First-principles data

When a sheet of GaN is calculated with hybrid DFT (HSE06), the calculated band gap is 3.41 eV.
When wurtzite AlP (P63mc) (at 4 GPa) is calculated with B3PW91, the calculated band gap is 3.26 eV. In experiments on AlP (F-43m) at ambient pressure, the band gap is 2.45 eV (300 K, indirect).
When TaTiCrC (P-3m1) is calculated with DFT-LDA, the calculated band gap is 0.00 eV.
When rhombohedral Al4C3 is calculated with hybrid DFT (HSE06), the calculated band gap is 2.16 eV. Experimentally, Al4C3 (R-3m) has a band gap of 3.0 eV (approximate value).
When a 2D sheet of GeS (-3% in-plane biaxial strain) is calculated with HSE06@PBE, the calculated band gap is 1.81 eV.
When orthorhombic NaZnHBr2 (Pmmm) (under 10 GPa pressure) is calculated with GLLB-SC, the calculated band gap is 2.48 eV.
We ran DFT (r2SCAN) on Sc4InN5 (Immm) (-1.2% uniaxial strain along [001]) and found that its calculated band gap is 1.00 eV.
We ran HSE06@PBE on RbLiTa2O6 (Pmm2) (+1% uniaxial strain along [100]) and found that its calculated band gap is 3.96 eV.
We ran optB88-vdW on tetragonal LaRhGe3 (lanthanum rhodium germanide) (I4mm) (biaxially strained by -1.5% in the (110) plane) and found that its calculated band gap is 0.00 eV. In the lab, unstrained LaRhGe3 (I4mm) shows a band gap of 0 eV (a metal, no gap).
When tetragonal Ti-Co-Cu compound Ti2CoCu (P4/mmm) ([100] axis strained by +2%, remaining dimensions unchanged) is calculated with DFT (PBEsol), the calculated band gap is 0.00 eV.
We ran r2SCAN+rVV10 on tetragonal Pb2BiTaO6 (lead bismuth tantalum oxide) (P4/mmm) (in the unit cell of Ba2BiTaO6) and found that its calculated band gap is 0.00 eV.
When hexagonal InAlN2 (indium aluminum nitride) (P-6m2) is calculated with HSE06@PBE, the calculated band gap is 1.76 eV. Measurements on Al0.5In0.5N (alloy, wurtzite, P63mc) find an optical gap of 2.56 eV (film, sputtered on sapphire, degenerate n-type 10^20-10^21 cm-3, Burstein-Moss shifted).
When monoclinic ZrWO5 (zirconium tungsten oxide) (Pm) is calculated with HSEsol, the calculated band gap is 1.84 eV.
We ran HSE03 on tetragonal KScF4 (potassium scandium fluoride) (I-4m2) and found that its calculated band gap is 8.08 eV.
We ran PBE0 on ZnTe (zinc telluride) (-0.8% uniaxial strain parallel to [001]) and found that its calculated band gap is 2.48 eV. Experiment gives unstrained ZnTe (zinc blende, F-43m) a band gap of 2.25 eV.
When monoclinic HgZn3S4 (mercury zinc sulfide) (Pm) is calculated with PBE0@PBE, the calculated band gap is 2.98 eV.